Calculations on cubic CdMg3O4 (space group Pm-3m, #221) ((001) in-plane biaxial strain of -1%) with DFT (PBEsol) (remark: without LO-TO splitting) yield a highest zone-center phonon of 594 cm⁻¹.
Calculations on cubic SnTi3 (space group Fm-3m, #225) with DFT (PBE) (remark: without LO-TO splitting) yield a highest zone-center phonon of 233 cm⁻¹.
With DFT (PBE), we obtain for orthorhombic GaTa (space group Cmmm, #65) (under uniaxial strain of -3% in the [010] direction) (remark: without LO-TO splitting) a highest zone-center phonon of 220 cm⁻¹.
With MACE-MPA-0 (machine-learned potential), we obtain for trigonal CdCuO2 (space group P3m1, #156) (remark: without LO-TO splitting) a highest zone-center phonon of 465 cm⁻¹.
Calculations on a sheet of GaSe (+0.8% biaxial strain in its plane) with DFT (PBE) (remark: without LO-TO splitting) yield a highest zone-center phonon of 274 cm⁻¹.
Calculations on cubic PtSb2 (platinum diantimonide) (space group Pa-3, #205) (fixed AuSb2 cell) with DFT (r2SCAN) (remark: without LO-TO splitting) yield a highest zone-center phonon of 174 cm⁻¹. Experiment gives unstrained PtSb2 (Pa-3) a highest zone-centre phonon of 202 cm⁻¹ (single crystal, 295 K, far-infrared reflectivity).
With DFT (PBEsol), we obtain for trigonal CCdSSi (space group P3m1, #156) (under uniaxial strain of -1.5% in the [0001] direction) (remark: without LO-TO splitting) a highest zone-center phonon of 644 cm⁻¹.
With MACE-MPA-0 (machine-learned potential), we obtain for Zr4MoN5 (space group R-3m) (remark: without LO-TO splitting) a highest zone-center phonon of 458 cm⁻¹.
Calculations on a free-standing 2D crystal of C (carbon) (+1% in-plane uniaxial strain perpendicular to the shortest lattice vector) with AM05 (remark: without LO-TO splitting) yield a highest zone-center phonon of 1576 cm⁻¹.
Calculations on cubic Laves phase Al2Lu (space group Fd-3m, #227) with DFT (PBEsol) (remark: without LO-TO splitting) yield a highest zone-center phonon of 431 cm⁻¹.
Calculations on cubic PbSe (lead monoselenide) (space group Fm-3m, #225) (fixed PbS cell) with DFT (PBE) (remark: without LO-TO splitting) yield a highest zone-center phonon of 80 cm⁻¹. Experimentally, unstrained PbSe (NaCl type, Fm-3m) has a zone-centre TO phonon of 44 cm⁻¹ (77 K).
Calculations on monoclinic Si5Sn (space group C2/m, #12) with PET-OMat-S (machine-learned potential) (remark: without LO-TO splitting) yield a highest zone-center phonon of 488 cm⁻¹.
Calculations on rhombohedral MgSnN2 (magnesium tin nitride) (space group R3m, #160) (fixed MgGeN2 cell) with DFT (LDA) (remark: without LO-TO splitting) yield a highest zone-center phonon of 788 cm⁻¹.
With GFN1-xTB (tight binding), we obtain for a free-standing 2D crystal of WS2 (tungsten(IV) sulfide) (both in-plane lattice constants changed by +1.6%) (remark: without LO-TO splitting) a highest zone-center phonon of 439 cm⁻¹.
With SevenNet-l3i5 (machine-learned potential), we obtain for Li2PdSe2 (space group Immm) (remark: without LO-TO splitting) a highest zone-center phonon of 417 cm⁻¹.
With SevenNet-0 (machine-learned potential), we obtain for hexagonal SiP2O7 (silicon diphosphate) (space group P63/m, #176) ((0001) in-plane biaxial strain of -1.5%) (remark: without LO-TO splitting) a highest zone-center phonon of 1215 cm⁻¹. As measured, unstrained SiP2O7 (cubic, Pa-3) has a highest zone-centre phonon of 1234 cm⁻¹ (polycrystal, Ag mode, Raman spectroscopy).
With DFT (PBE), we obtain for L10 NiZn ((001) in-plane biaxial strain of +2%) (remark: without LO-TO splitting) a highest zone-center phonon of 244 cm⁻¹.
Calculations on atokite (Pd3Sn) ([111] axis strained by +1%, remaining dimensions unchanged) with MACE-MPA-0+D3(BJ) (machine-learned potential) (remark: without LO-TO splitting) yield a highest zone-center phonon of 207 cm⁻¹.
With DFT (PBE), we obtain for Sc2InN3 (space group Immm) (remark: without LO-TO splitting) a highest zone-center phonon of 531 cm⁻¹.
Calculations on cubic Cu2O (dicopper oxide) (space group Pn-3m, #224) ((001) in-plane biaxial strain of -1.2%) with rigid-ion Morse (force field) (remark: without LO-TO splitting) yield a highest zone-center phonon of 716 cm⁻¹. In the lab, unstrained Cu2O (Pn-3m) shows a highest zone-centre phonon of 79 meV (Γ4- (Γ15-) mode).
With PET-OMat-S (machine-learned potential), we obtain for C15 Al2Sc ((001) in-plane biaxial strain of +3%) (remark: without LO-TO splitting) a highest zone-center phonon of 428 cm⁻¹.
With DFT (PBE), we obtain for tetragonal As2BaMo2 (space group I4/mmm, #139) (remark: without LO-TO splitting) a highest zone-center phonon of 281 cm⁻¹.
With EAM (force field), we obtain for purple plague (AuAl2) (space group Fm-3m) (+1% uniaxial strain along [111]) (remark: without LO-TO splitting) a highest zone-center phonon of 200 cm⁻¹.
Calculations on cubic I6K3La (space group Fm-3m, #225) with DFT (PBEsol) (remark: without LO-TO splitting) yield a highest zone-center phonon of 153 cm⁻¹.
With AM05, we obtain for Sc2AlN3 (space group P-3m1) (remark: without LO-TO splitting) a highest zone-center phonon of 702 cm⁻¹.
With PET-MAD-S 1.6 (machine-learned potential), we obtain for breithauptite (NiSb) (space group P63/mmc) (+1% biaxial strain in the (0001) plane) (remark: without LO-TO splitting) a highest zone-center phonon of 263 cm⁻¹.
With SevenNet-l3i5 (machine-learned potential), we obtain for tetragonal CoFeNi3Pd3 (space group P-4m2, #115) (remark: without LO-TO splitting) a highest zone-center phonon of 241 cm⁻¹.
With PET-OMat-S (machine-learned potential), we obtain for cubic Au7Fe (space group Fm-3m, #225) (remark: not the ground state; without LO-TO splitting) a highest zone-center phonon of 149 cm⁻¹.
With PBE+D3(BJ), we obtain for monoclinic CrF2 (chromous fluoride) (space group P21/c, #14) ((100) in-plane biaxial strain of +2.4%) (remark: without LO-TO splitting) a highest zone-center phonon of 465 cm⁻¹.
With MACE-MPA-0 (machine-learned potential), we obtain for orthorhombic GeO6Zr2 (space group C222, #21) (remark: without LO-TO splitting) a highest zone-center phonon of 865 cm⁻¹.
With PET-OMAD-S+D3(BJ) (machine-learned potential), we obtain for Mo3WS8 (space group Imm2) (remark: without LO-TO splitting) a highest zone-center phonon of 469 cm⁻¹.
With DFT (PBEsol), we obtain for rutile germanium oxide (space group P42/mnm, #136) (at 5 GPa) (remark: without LO-TO splitting) a highest zone-center phonon of 844 cm⁻¹. Experimentally, GeO2 (rutile-type, P42/mnm) at ambient pressure has a highest zone-centre phonon of 873 cm⁻¹ (300 K, micro-Raman spectroscopy).